Simulation summary

When Sn3ZnMg2O6 (Fmm2) is calculated with optB86b-vdW+U (remark: doubtful: it includes the strain energy of another functional's geometry), the ΔE_mix vs. I4mm MgSnO2 and I4mm ZnSnO2 is 6.724 meV atom⁻¹.
We ran r²SCAN on PtLi2H6 (Fm-3m) (+3.6% biaxial strain parallel to (001), zero out-of-plane strain) and found that its computed smallest valence-to-conduction band gap at the same k-point is 4.845 eV.
We ran r²SCAN on rock-salt NaBr (+1.12% shear deformation between [110] and [001]) (remark: without LO-TO splitting) and found that its highest-frequency Γ mode without LO–TO splitting is 140 cm-1. Measurements on NaBr (Fm-3m) find a highest zone-centre phonon of 135 cm⁻¹ (film, far-infrared transmission).
We ran r²SCAN on HgAu2SiS2Se2 (Fmm2) (at the lattice parameters of Ag2HgSiS2Se2) (remark: without LO-TO splitting) and found that its highest-frequency Γ mode without LO–TO splitting is 452 cm-1.
We ran PBEsol on NiTiP (P-6m2) (remark: without LO-TO splitting) and found that its highest-frequency Γ mode without LO–TO splitting is 471 cm-1.
When InTlNa2I4 (P2/m) is calculated with r²SCAN (remark: without LO-TO splitting), the highest-frequency Γ mode without LO–TO splitting is 133 cm-1.
We ran HSE06 on HgCd3Te4 (R3m) and found that its computed band-gap energy is 0.9 eV. In experiments on Cd0.75Hg0.25Te (alloy, F-43m), the optical gap is 1.03 eV (film, electrodeposited, annealed at 300 C, optical absorption).
When AlRh2Ta (P4/mmm) (at the lattice parameters of WRh2Al) is calculated with PBEsol (remark: without LO-TO splitting), the highest-frequency Γ mode without LO–TO splitting is 357 cm-1.
We ran PBEsol on Cd3MgS4 (C2/m) (remark: without LO-TO splitting) and found that its highest-frequency Γ mode without LO–TO splitting is 276 cm-1.
We ran PBEsol+DMFT on β-MoGe2 (I4/mmm) (-1.6% [001] uniaxial strain) and found that its maximum PM-phase persistent d-shell moment is 0.000 μB, its maximum short-time (τ = 0) d-shell moment is 1.707 μB and its quasiparticle mass renormalisation is 1.069.
When LiMoTa2 (P4/mmm) is calculated with PBEsol, the frequency of the lowest Γ-point optical mode (negative values denote imaginary frequencies) is 85.48 cm-1, the basal-plane resistivity due to electron-phonon scattering at 300 K is 20.43 μΩ-cm, the phonon-limited resistivity along the c axis at 300 K is 25.56 μΩ-cm, the λep is 0.710 and the electronic mean free path ℓ at 300 K is 4.782 nm.
When rhombohedral Ca3SiO5 (+1% [0001] uniaxial strain) is calculated with r²SCAN, the static dielectric constant is 10.
When cubic BP (-0.8% [001] uniaxial strain) is calculated with r²SCAN (remark: without LO-TO splitting), the highest-frequency Γ mode without LO–TO splitting is 823 cm-1. Experimentally, unstrained BP (zinc blende, F-43m) has a highest zone-centre phonon of 794 cm⁻¹ (300 K, Raman scattering).
We ran LDA on TiAu2 (I4/mmm) and found that its electronic density of states near the Fermi level (within about 0.2 eV) is 0.702 states/eV per atom, its average vF is 1.618 10⁵ m/s and its largest atomic spin magnetic moment is 0.000 μB.
We ran DD-r2SCANH+SOC on Sn3Hf2S10 (P-3m1) (+3.6% shear deformation between [11-20] and [0001]) and found that its computed smallest valence-to-conduction band gap at the same k-point is 2.771 eV.
When n = 3 Ruddlesden–Popper Ti3Sr4O10 is calculated with r²SCAN (remark: without LO-TO splitting), the highest-frequency Γ mode without LO–TO splitting is 737 cm-1.
When CoCs2Cl5F (I4mm) is calculated with LDA+U, the net spin moment is 0.3 Bohr magnetons per atom.
When Mg2SiTe4 (I-42m) is calculated with HLE16, the average electron effective mass is 1.11 m_0.
We ran HSE06 on La4N2Te3 (C2/c) and found that its formation energy from the elements is -1.8 eV atom⁻¹.
We ran r2SCAN+SOC on CrMo3Ru2 (R-3m) (+2.4% biaxial strain in the (11-20) plane, other dimensions held) (remark: doubtful) and found that its electronic density of states near the Fermi level (within about 0.2 eV) is 0.672 states/eV per atom.
When Na3BrF2 (P-3m1) is calculated with PBEsol, the cell volume per atom is 17 A^3/atom.
When Zn3S2Te (I-4m2) (+2.4% biaxial strain in the (001) plane) is calculated with HSE06, the strain along the (001) plane normal is -2.932 %.
We ran evGW0@r2SCAN on SnCdBr4 (C2/m) and found that its computed band-gap energy is 3.7 eV.
When WC-type NbN (P-6m2) (+2.4% shear deformation between [11-20] and [0001]) is calculated with optB88-vdW, the electronic density of states near the Fermi level (within about 0.2 eV) is 0.130 states/eV per atom, the E_strained − E_unstrained is 4.145 meV atom⁻¹ and the shear stress is 4.970 GPa.